HfZrSnGeO8 in Pm, -1.5% uniaxial strain along [001], other dimensions held | DFT (PBEsol) | mean electron effective mass 0.39 m_e
Li4CoZnIn2 in R3m, -1.6% biaxial strain in the (10-10) plane | DFT (PBEsol) | volume 14.9 Å³/atom
SrSnTe3 in P63/mmc | HSE03 | theoretical band gap 0.00 eV
Sn2Pd in I4/mmm | rev-vdW-DF2 | density of states within about 0.2 eV of the Fermi level 0.507 states/eV per atom | mean Fermi velocity 8.293 10⁵ m/s
MgCd2ZnO4 in Cm, -2.25% uniaxial strain along [100], other dimensions held | DFT (r2SCAN) | theoretical band gap 0.89 eV
cubic scandia | CHGNet 0.3.0 (machine-learned potential) | volume 12.2 Å³/atom; vs experiment: volume 11.89 Å³/atom (296 K, diffraction)
Sc2AlN3 in Immm, -3% biaxial strain in the (001) plane | CHGNet 0.3.0+D3(BJ) (machine-learned potential) | lowest optical phonon at the zone centre (negative if imaginary) 209.8 cm⁻¹
tungsten phosphide in P63/mmc, at 2.5 GPa, started as wurtzite | optB86b-vdW | volume 17.6 Å³/atom; vs experiment: WP (Pnma) at ambient pressure: volume 14.39 Å³/atom (diffraction)
GeBi2Te4, nanosheet | DFT (PBEsol) | ionization energy 5.15 eV
BaCaZr2O6 in Cmcm | MACE-MPA-0 (machine-learned potential) | bulk modulus 148 GPa
ordered Mg0.5Zn0.5O in P4/mmm, +2% biaxial strain in the (001) plane | DFT (PBE) | energy relative to the unstrained cell 5.502 meV/atom | mean in-plane stress, positive in tension 4.422 GPa
SnSi3C4 in P-43m, +1% biaxial strain in the (111) plane | GFN1-xTB (tight binding) | energy relative to the unstrained cell 3.162 meV/atom | mean in-plane stress, positive in tension 4.266 GPa